DFT results

[r²SCAN+rVV10] tetragonal RbAlF4 (rubidium aluminum fluoride) (P4/mbm): cell volume per atom = 13.4 Å³ per atom [experiment: volume = 13.84 Å³/atom (diffraction)]